DFT results

crystal & space group & case & functional & remark & result & measured \\
\hline
SrLa2SnO6 & R-3 & - & r2SCAN meta-GGA & - & mean electron mass 0.53 m_e & - \\
In$_2$Ga$_3$P$_3$S$_3$ & Pmm2 & - & MACE-MPA-0 (machine-learned potential) & - & bulk modulus 48 GPa & - \\
silver yttrium bismuth telluride (Ag$_2$YBiTe$_4$) & P2/m & - & DFT (PBEsol) & - & bulk modulus 58 GPa & - \\
intermetallic CaPt$_5$Bi$_6$ & R32 & - & r2SCAN meta-GGA & - & energy of formation -0.15 eV/atom & - \\
BaAu2 & P6/mmm & - & DFT (PBEsol) & without LO-TO splitting & top optical phonon 114 cm-1 & - \\
CsK4CuO2Se & P4/mmm & +1.5% uniaxial strain along [001] & r2SCAN+D3(BJ)-ATM & - & volume 28.8 Å³/atom & - \\
Na$_2$ZnPbSeS$_3$ & Cm & - & DFT-LDA & doubtful: it includes the strain energy of another functional's geometry & energy of formation -0.67 eV/atom & - \\
PdNiP & P-62m & - & r2SCAN meta-GGA & - & lowest optical phonon at the zone centre (negative if imaginary) 90.50 cm⁻¹ & - \\
Ga$_6$PAs$_4$Sb & P3m1 & - & HISS & - & computed band gap 0.75 eV & - \\
Rh3Sn & I4/mmm & -3% biaxial strain in the (100) plane, other dimensions held & r2SCAN meta-GGA & - & density of states within about 0.2 eV of the Fermi level 1.205 states/eV per atom; mean Fermi velocity 2.237 10⁵ m/s; energy relative to the unstrained cell 46.56 meV/atom; mean in-plane stress, positive in tension -17.95 GPa & - \\
cubic perovskite CsMgCl3 & Pm-3m & at 2 GPa & DD-RSH-CAM & - & computed smallest direct gap 7.673 eV & CsMgCl3 (P63/mmc) at ambient pressure: band gap = 8.5 eV \\
MgHg$_4$S$_4$Se & R3m & - & EV93 & - & mean electron mass 0.06 m_e & - \\